First-principles data

With GW (G₀W₀@LDA), we obtain for rhombohedral BaTiO3 (at 7.5 GPa) a theoretical minimum direct band gap of 3.563 eV. In the lab, BaTiO3 (tetragonal, P4mm) at ambient pressure shows a smallest direct gap of 3.13 eV (single crystal, 298 K, from k^2 extrapolation, optical absorption edge).

With GW (G₀W₀@PBE), we obtain for zinc-blende AlP (F-43m, No. 216) (uniaxial [111] strain of +2%) a theoretical minimum direct band gap of 3.902 eV. When unstrained AlP (cubic, F-43m) is measured, the smallest direct gap is 3.6 eV (4.2 K, at Γ point).

With TPSS, we obtain for tetragonal Sc2InN3 (I4/mmm, No. 139) (uniaxial [001] strain of +2.4%) a theoretical minimum direct band gap of 0.573 eV.

Calculations on rutile GeO2 (P42/mnm) (-3.6% biaxial strain in the (001) plane) with GW (G₀W₀@PBE) yield a theoretical minimum direct band gap of 4.168 eV. As measured, unstrained GeO2 (rutile, P42/mnm) has a band gap of 4.68 eV.

With LDA, we obtain for marcasite RuP2 a theoretical minimum direct band gap of 0.966 eV.

Calculations on cubic BAs (F-43m) (-0.8% biaxial strain in the (111) plane) with GW (G₀W₀@PBE) yield a theoretical minimum direct band gap of 3.990 eV. When unstrained BAs (zinc blende, F-43m) is measured, the smallest direct gap is 4.12 eV (300 K, spectroscopic ellipsometry).

Calculations on fluorite-type HgF2 with HSEsol yield a theoretical minimum direct band gap of 2.737 eV.

Calculations on tetragonal CdZn2SSe2 (I-4m2, No. 119) (with the lattice vectors of MgZn2SSe2) with HSE06@PBE yield a theoretical minimum direct band gap of 2.214 eV.

With LDA, we obtain for MgMoN2 (P63/mmc) a theoretical minimum direct band gap of 1.611 eV.

Calculations on trigonal B3As2Bi (P3m1, No. 156) (with the lattice vectors of B3As2Sb) with HSE06 yield a theoretical minimum direct band gap of 1.591 eV.

With HSE06, we obtain for BeSO4 (I-4) a theoretical minimum direct band gap of 9.210 eV.

Calculations on zinc-blende CdTe (F-43m, No. 216) (+1.5% (111) biaxial strain) with HSE06 yield a theoretical minimum direct band gap of 1.275 eV. In the lab, unstrained CdTe (F-43m) shows a band gap of 1.47 eV (direct).

Calculations on cubic BaSnO3 (Pm-3m, No. 221) with r2SCAN+D3(BJ) yield a theoretical minimum direct band gap of 2.101 eV. As measured, it has a smallest direct gap of 3.5 eV (cubic perovskite, approximate).

Calculations on cubic HfPtSi (F-43m, No. 216) with PBE yield a theoretical minimum direct band gap of 2.168 eV.

Calculations on trigonal Li2ZrN2 (P-3m1, No. 164) (uniaxial [11-20] strain of +2%) with GW (G₀W₀@PBEsol) yield a theoretical minimum direct band gap of 3.394 eV.

Calculations on rhombohedral KLaO2 (R-3m, No. 166) with HSE06 yield a theoretical minimum direct band gap of 5.218 eV.